Simulation summary

formula, symmetry, case, functional, remark, calculated band gap [eV], measured
beryllium cadmium selenide BeCd₃Se₄, "I-42m, #121", -, HSE, -, 2.0, -
zirconium triselenide (ZrSe₃), "P2₁/m, #11", +1.5% biaxial strain parallel to (001), SCAN+rVV10, -, 0.7, "unstrained ZrSe3 (ZrSe3 type, P21/m): optical gap 1.25 eV"
GeSn₉, "R3m, #160", +3% biaxial strain parallel to (0001), HSE, -, 0.0, -
Ca₂BN₂H, "R-3m, #166", -, DFT-LDA, -, 3.2, -
ZnCd₂S₂Se, "P1, #1", -, PBEsol0, -, 1.9, -
CaLa₂Pd₃ intermetallic, "P4/mmm, #123", -, GGA-PBEsol, -, 0.0, -
montroydite (mercuric oxide), -, -, evGW0@r2SCAN, -, 2.9, band gap 1.9 eV (montroydite)
magnesium lanthanum platinum germanide MgLaPtGe₂, "I-4m2, #119", -, LDA+U, -, 0.0, -
lithium nitride (Li₃N), "Pm-3m, #221", uniaxial strain ∥ [001]: +3%, r2SCAN0, -, 2.5, "unstrained Li3N (hexagonal alpha-Li3N, P6/mmm): band gap 2.18 eV (single crystal, optical measurement)"
cadmium mercury zinc telluride CdHgZn₂Te₄, "Amm2, #38", -, HSE, -, 1.2, -
hexagonal lanthanum oxide, -, -, WC, -, 3.8, band gap 6.0 eV
indium gold antimonide InAu₂Sb, "Pm, #6", "+1.5% uniaxial deformation along [010], cell otherwise fixed", r2SCAN+SOC, -, 0.0, -
Eu2FeH6, Fm-3m, +0.5% biaxial strain in the (001) plane, r²SCAN, doubtful: the gap is so narrow that the bands may be crossed or inverted, 0.1, -
titanium niobium tin carbide TiNbSnC, "P6₃mc, #186", -, HSE, -, 0.0, -
strontium potassium thallium oxide Sr₂K₃TlO₄, "Cm, #8", -, GW (G0W0@PBEsol), -, 2.5, -
SnGe₃O₄, "P1, #1", +0.75% biaxial strain parallel to (001), DD-r2SCANH, -, 3.0, -
InLaAg2, Fm-3m, -, WC, -, 0.0, -
Li₂MoOF₅, "Cm, #8", -, HSE, -, 3.4, -
LaRuCo₂ intermetallic, "C2/m, #12", -, r2SCAN+rVV10, -, 0.0, -
Ca₄AgZn intermetallic, "P4/mmm, #123", -, optB88-vdW, -, 0.0, -
FeB-type HfSi, Pnma, -, TASK, -, 0.0, -
cesium rubidium potassium hydride CsRb₂KH₄, "Cmmm, #65", -, HSE, -, 3.5, -
gold monosulfide (AuS), "C2/m, #12", -, r²SCAN, -, 0.8, -
Pt₃Ni₂Au intermetallic, "P4/mmm, #123", at p = 7.5 GPa, DFT-LDA, -, 0.0, -